crystal  space group  case  functional  remark  calculated band gap [eV]  measured
LaYRuCu  -  (110) surface slab, ≈7 Å thick, Cu → Ag substitution at the outermost Cu sites  DFT (r2SCAN)  -  0.00  -
VCoSi  Pnma  (001) surface, 10.1 Å film  optPBE-vdW  -  0.00  -
V$_2$MoMn  -  (110) surface slab, ~8 Å thick  optB86b-vdW  -  0.00  -
URh2Ge2  P4/nmm  (100) surface, 4.1 Å film  DFT (r2SCAN)  not the ground state  0.00  bulk URh2Ge2 (phase not stated): band gap = 0 eV (a metal, no gap)
TiCu$_4$  #87  (100) surface, slab thickness = 8.7 Å  DFT (LDA)  -  0.00  -
Fe$_3$Al$_2$B$_2$  #65  (110) surface, slab thickness = 8.5 Å  hybrid DFT (HSE06)  -  0.00  -
Cs2CdGeTe4  I-42m  -  hybrid DFT (HSE06)  -  1.62  -
Ir$_2$PdSi$_2$  #127  (100) surface, slab thickness = 10.5 Å  hybrid DFT (HSE06)  -  0.00  -
MoFe4  P-1  -  r2SCAN+rVV10  doubtful  0.00  -
SrSnS$_2$  #31  (100) surface, slab thickness = 8.3 Å  DFT (r2SCAN)  -  1.57  -
MgMnAu2  P4/mmm  -  BLYP  -  0.00  -
MgZnMo2O8  P2  -  LAK  -  2.96  -
Rb$_2$SrSe$_2$O$_8$  #166  -  hybrid DFT (HSE06)  -  6.06  -
Ta2S  P4/nmm  -  mBEEF  -  0.00  -
YNbO$_4$  #13  (010) surface, slab thickness = 16.2 Å  EV93  -  3.23  bulk YNbO4 (C2/c): band gap = 4.1 eV (powder, absorption edge and luminescence excitation)
MoO$_2$Cl$_2$  #26  nanosheet, 2-layer  hybrid DFT (HSE06)  -  3.27  -
Ni5SiAs  P4/mmm  -  DFT (PBEsol)  -  0.00  -
Y$_3$RhPd$_2$In$_2$Sn  #38  -  DFT (PBEsol)  -  0.00  -
Ga3AlAs3Sb  Cm  -  SCAN0  -  1.35  -
SrNi$_2$Ge$_2$  #69  -  DFT (PBEsol)  doubtful: it relaxed to a cell whose proportions differ from the given one's by over 8%  0.00  SrNi2Ge2 (ThCr2Si2 type, I4/mmm): band gap = 0 eV (a metal, no gap)
Ti$_2$Nb$_2$C$_3$  #12  (001) surface, slab thickness = 10.5 Å  hybrid DFT (HSE06)  -  0.00  -
CrCoNi2S4  P-42m  -  OFR2  -  0.00  -
Sc2PS  Pmmn  -  hybrid DFT (HSE06)  -  0.00  -
Mg$_2$Cd$_3$S$_5$  #166  -  hybrid DFT (HSE06)  -  2.05  -